Simulation summary

| Compound | Symmetry | Case | Functional | Remark | Result | experiment |
|---|---|---|---|---|---|---|
| C2H8N4O3 | P21/c | - | r²SCAN+D4 | - | volume 8.4 Å³/atom | volume = 8.65 Å³/atom (293 K, diffraction) |
| tetragonal LaPO4 | I41/a, no. 88 | - | SCAN | - | calculated band gap 5.21 eV | LaPO4 (P21/c): optical gap = 8.0 eV (host exciton creation energy near 10 K) |
| hexagonal lithium zinc arsenide (LiZnAs) | P63mc, no. 186 | - | PBEsol | - | volume 16.3 Å³/atom | - |
| ZnGa2Se4 | Fd-3m | -3% uniaxial strain along [110] | PBEsol | - | energy relative to the unstrained cell 4.954 meV/atom; uniaxial stress, positive in tension -2.469 GPa | - |
| ZrSe | P-62m | - | SCAN | doubtful: it includes the strain energy of another functional's geometry | formation energy -1.16 eV/atom | - |
| 2H-WSe2 | P63/mmc | +3.38% shear strain between [1-100] and [11-20] | HSE06 | - | onset of strong absorption (10 per μm) 2.178 eV; reflectance at 589 nm 38.42 %; refractive index at 589 nm 4.242; extinction coefficient at 589 nm 0.274; refractive index at 193 nm 2.441; extinction coefficient at 193 nm 2.673 | unstrained WSe2 (P63/mmc): refractive index = 4.5 (at 589 nm, only one index listed) |
| tetragonal Al2B3N5 | I-4m2, no. 119 | - | AM05 | doubtful: it includes the strain energy of another functional's geometry | formation energy -1.24 eV/atom | - |
| Cd2SeTe | P-4m2 | +2% uniaxial strain along [100] | Stillinger-Weber (force field) | - | volume 31.0 Å³/atom | - |
| tetragonal intermetallic Co3Al4 | I4/mmm, no. 139 | biaxially strained by -0.75% in the (001) plane | PBEsol | - | volume 12.3 Å³/atom | - |
| monoclinic ordered ZnTe0.5S0.25Se0.25 | Cm, no. 8 | - | PBEsol | - | electron effective mass 0.11 m_e | - |
| tetragonal Cs2SCl4Br2 | I4/mmm, no. 139 | - | PBEsol | - | formation energy -1.10 eV/atom | - |
| tetragonal ordered ScTe0.5Se0.5 | P4/mmm, no. 123 | - | HSE06 | - | volume 22.8 Å³/atom | - |
| orthorhombic magnesium lanthanum oxide (MgLa2O4) | Cmce, no. 64 | - | r2SCAN | - | volume 13.7 Å³/atom | - |
| Cd2Sn2AsSb3 | C2 | - | PET-MAD-S 1.6 (machine-learned potential) | - | lowest optical phonon at the zone centre (negative if imaginary) 40.27 cm⁻¹ | - |
| trigonal intermetallic Au7Ag2 | P-31m, no. 162 | - | PBEsol | - | formation energy -0.04 eV/atom | - |
| tetragonal cesium potassium selenide (CsKSe) | P4/nmm, no. 129 | same cell size and shape as CsTlSe | HSE06 | - | onset of strong absorption (10 per μm) 3.960 eV; reflectance at 589 nm 10.74 %; refractive index at 589 nm 1.975; extinction coefficient at 589 nm 0.000; refractive index at 193 nm 1.373; extinction coefficient at 193 nm 1.225 | - |